Simulation summary

DFT (LDA) predicts that Sn3TeSeI2 (Cm) (remark: doubtful) has a hole mass (harmonic mean over directions) of 0.102 m_e.
DFT-HSE06 gives CoMn (Pm-3m) (+1.2% (110) biaxial strain) a density of states within about 0.2 eV of the Fermi level of 0.483 states/eV per atom, a spin polarisation near the Fermi level of -50.51 % and a largest spin moment on one atom of 3.975 μB.
DSH gives La2TeSeF2 (Amm2) a calculated band gap of 1.73 eV.
SOGGA11 predicts that RuCoNiAl3 (P4mm) has a density of states within about 0.4 eV of the Fermi level of 0.452 states/eV per atom.
vdW-DF2 predicts that RuMo (Pmmn) has a density of states within about 0.2 eV of the Fermi level of 1.018 states/eV per atom and a mean Fermi velocity of 4.157 10⁵ m/s.
DFT-HSE06 gives V3Ti2C4 (C2/m) (under 8 GPa) a density of states within about 0.2 eV of the Fermi level of 0.290 states/eV per atom.
DFT-PBEsol gives ordered AlP0.5Sb0.5 (P3m1) (uniaxial strain ε = +1.5% along [11-20]) an energy relative to the unstrained cell of 1.555 meV/atom and a uniaxial stress, positive in tension of 1.362 GPa.
DFT-r2SCAN predicts that ordered Ta0.5Nb1.5Au (Amm2) (same cell size and shape as TaMo3Au2) has a lowest optical phonon at the zone centre (negative if imaginary) of 53.74 cm⁻¹.
PET-OMat-S (machine-learned potential) gives B8 BaO a mean lattice thermal conductivity at 300 K of 3.571 W/(m K), a lattice thermal conductivity across the c axis at 300 K of 3.259 W/(m K), a lattice thermal conductivity along the c axis at 300 K of 4.195 W/(m K) and a mean lattice thermal conductivity at 300 K with a single isotope of each element of 3.578 W/(m K). As measured, BaO (Fm-3m) has a thermal conductivity of 2.3 W/(m K) (300 K) and a thermal conductivity of 3 W/(m K) (ceramic, 298 K).
DFT-r2SCAN predicts that Y2GeC (R-3m) (same cell size and shape as Y2SnC) has a mean distance to the nearest neighbour of 2.711 Å and a mean distance from the Ge site to its 12 nearest neighbours of 3.464 Å.
DFT-HSE06 predicts that Ba2AuAs (Fm-3m) (remark: without LO-TO splitting) has a top optical phonon of 99 cm-1.
DFT-PBEsol predicts that YTiRh2 (P4/mmm) has a calculated band gap of 0.00 eV.
HSE12+SOC predicts that Nb2TiN3 (P63mc) has a density of states within about 0.4 eV of the Fermi level of 0.416 states/eV per atom.
OFR2 predicts that SnGe6C (P3m1) (uniaxial strain ε = +2.25% along [0001]) has a volume of 21.5 Å³/atom.
optPBE-vdW predicts that ScNa2BO4 (I-4) has a mean electron mass of 0.54 m_e.
r2SCAN+D3(BJ)-ATM predicts that InGaAl3P5 (Imm2) has a volume of 21.2 Å³/atom.
DFT (LDA) predicts that Th2NBiO (P3m1) has a density of states within about 0.2 eV of the Fermi level of 0.285 states/eV per atom.
WC gives YLaCN2O2 (P3m1) (remark: doubtful) a mean electron mass of 1.45 m_e.
DFT (LDA) gives HfZrPtSe6 (P3m1) (-1% biaxial strain in the (0001) plane) a volume of 21.9 Å³/atom.
DFT-r2SCAN predicts that Al9Nb2Ti (Fmmm) (under 5 GPa) has a calculated band gap of 0.00 eV.
r2SCAN+rVV10 predicts that AgBa2AsO6 (I4/m) has a calculated smallest direct gap of 0.851 eV.
DFT-r2SCAN predicts that ordered Cs2AuSb0.5As0.5 (Amm2) has a volume of 39.7 Å³/atom.
DFT-PBEsol gives CdSr2O3 (Imm2) an energy of formation of -2.21 eV/atom.
optB88-vdW gives Al4Ag4S5O3 (P1) a hole mass (harmonic mean over directions) of 1.095 m_e.